monoclinic YOF (yttrium oxyfluoride) (P2_1/c) by r²SCAN+D4 => theoretical band gap 5.63 eV; vs experiment: YOF (R-3m): band gap = 7.2 eV (powder)